{"compound": "rhombohedral CoAu7Bi4Sb12", "space_group": "No. 148", "method": "DFT-r2SCAN", "average volume per atom [Å³/atom]": 25.4}
{"compound": "cubic LiRe2Al", "space_group": "No. 216", "method": "DFT-r2SCAN", "average volume per atom [Å³/atom]": 13.6}
{"compound": "tetragonal Ag22Cu8TiTa8MoTe36Se4", "space_group": "No. 81", "method": "r2SCAN+rVV10", "average volume per atom [Å³/atom]": 29.6}
{"compound": "orthorhombic MgBeB8", "space_group": "No. 31", "method": "DFT-r2SCAN", "average volume per atom [Å³/atom]": 8.8}
{"compound": "Be3WO4N4F4", "space_group": "Pna21", "method": "DFT-r2SCAN", "average volume per atom [Å³/atom]": 13.2}
{"compound": "(CH4)(S8)", "space_group": "P4/n", "method": "r2SCAN+rVV10", "average volume per atom [Å³/atom]": 18.8}
{"compound": "orthorhombic trisodium vanadate", "space_group": "No. 31", "method": "DFT-r2SCAN", "average volume per atom [Å³/atom]": 14.7}
{"compound": "tetragonal ThGeTe", "space_group": "No. 139", "method": "DFT-r2SCAN", "average volume per atom [Å³/atom]": 27.4}
{"compound": "pyrochlore erbium stannate", "method": "DFT-r2SCAN", "average volume per atom [Å³/atom]": 12.5}
{"compound": "orthorhombic RbAcSiO4", "space_group": "No. 62", "method": "DFT-r2SCAN", "average volume per atom [Å³/atom]": 15.2}
{"compound": "BaIrSb2", "space_group": "Cmcm", "method": "r2SCAN+rVV10", "average volume per atom [Å³/atom]": 27.1}
{"compound": "trigonal CaBe2Sb2", "space_group": "No. 164", "method": "r2SCAN+rVV10", "average volume per atom [Å³/atom]": 21.9}
{"compound": "orthorhombic Ba7Al2Bi", "space_group": "No. 36", "method": "DFT-r2SCAN", "average volume per atom [Å³/atom]": 49.2}
{"compound": "Ti4SiB7", "space_group": "Cmcm", "method": "DFT-PBEsol", "average volume per atom [Å³/atom]": 9.0}
{"compound": "Ir2Zn", "space_group": "P-3m1", "method": "r2SCAN+rVV10", "average volume per atom [Å³/atom]": 13.8}
{"compound": "tetragonal Li2MgBr4", "space_group": "No. 139", "method": "r2SCAN+rVV10", "average volume per atom [Å³/atom]": 22.9}
{"compound": "monoclinic LaLu5Mg4Ga2HfGe3O24", "space_group": "No. 5", "method": "DFT-r2SCAN", "average volume per atom [Å³/atom]": 11.9}
{"compound": "orthorhombic ScB13C", "space_group": "No. 46", "method": "DFT-r2SCAN", "average volume per atom [Å³/atom]": 7.6}
{"compound": "trigonal Ba2Cu4AlSi", "space_group": "No. 164", "method": "DFT-r2SCAN", "average volume per atom [Å³/atom]": 22.1}
{"compound": "rock-salt magnesium sulphide", "space_group": "No. 225", "observed": "volume = 17.61 Å³/atom (diffraction)", "method": "r2SCAN+rVV10", "average volume per atom [Å³/atom]": 17.5}
{"compound": "RbTaTeO6", "space_group": "Imma", "method": "DFT-HSE06", "average volume per atom [Å³/atom]": 15.1}
{"compound": "monoclinic SrZn15SeS15", "space_group": "No. 7", "method": "r2SCANh", "average volume per atom [Å³/atom]": 20.4}
{"compound": "triclinic Zn8Ti12N9", "space_group": "No. 2", "method": "DFT-r2SCAN", "average volume per atom [Å³/atom]": 11.8}
{"compound": "monoclinic Pd3PtSb4", "space_group": "No. 10", "method": "OFR2", "average volume per atom [Å³/atom]": 20.3}